{"formula": "NiCo4Zr5", "sg": "P4/mmm", "xc": "r2SCAN", "net spin moment [μB per atom]": 0.00}
{"formula": "Cu2SiS3", "sg": "Cmc21", "xc": "HSE06", "calculated smallest direct band-gap energy Eg,dir [eV]": 2.73, "ρ_calc [g cm⁻³]": 3.89, "energy above the convex hull of competing phases [meV/atom]": -28, "measured": "density = 3.81 g/cm³ (high-temperature form); Cu2SiS3 (Cc): band gap = 2.56 eV (powder)"}
{"formula": "MnMgLa2O6 (100) surface", "sg": "P21/c", "xc": "r²SCAN+U", "surface energy γ [J m-2]": 1.49}
{"formula": "Ti5In2Sb", "sg": "I4/mcm", "case": "wavelength: 633, thickness: 10", "xc": "r2SCAN", "CIE 1976 colour parameter b*": 2, "metric chroma (C*)": 3, "total solar absorptance of a smooth, flat surface [%]": 46, "light transmittance τv of a layer of thickness 10 nm under daylight illumination [%]": 25, "hyperbolic bandwidth [eV]": 0.00, "reflectance difference between polarizations at 633 nm [points]": 1}
{"formula": "SnAgLa3S7", "sg": "P63", "xc": "r²SCAN+rVV10", "K0 [GPa]": 64}
{"formula": "FeSiB", "sg": "Cmcm", "xc": "r²SCAN, for the best-conducting or the mean polarisation", "remark": "above a zero of ε1 at 1.89 eV that is too damped to count", "lowest plasmon energy for the most conductive or the average polarisation [eV]": 21.80}
{"formula": "Ga8SbAs7", "sg": "P-42m", "xc": "r²SCAN+rVV10", "enthalpy of formation [eV atom⁻¹]": -0.40}
{"formula": "NdCuSb2", "sg": "P4/nmm", "xc": "r2SCAN", "K0 [GPa]": 74}
{"formula": "Mg6Se5S", "sg": "C2/m", "xc": "r2SCAN", "net spin moment [μB per atom]": 0.00}
{"formula": "K3DyV2O8", "sg": "P-3m1", "xc": "r2SCAN", "frequency of the lowest-lying optical mode [cm^-1]": 27, "spectral width with ε′ < 0 between 770 and 1250 cm⁻¹ [cm^-1]": 46.4}
{"formula": "ZnO", "sg": "P63mc", "xc": "Meep, on r²SCAN with the gap of HSE06", "flat-lens zone efficiency at λ = 633 nm [%]": 28.6}
{"formula": "Sn2CaO3", "sg": "Pnma", "xc": "r2SCAN", "ρ_calc [g cm⁻³]": 4.83, "energy above the convex hull of competing phases [meV/atom]": 98, "energy of cohesion [eV atom⁻¹]": 4.84}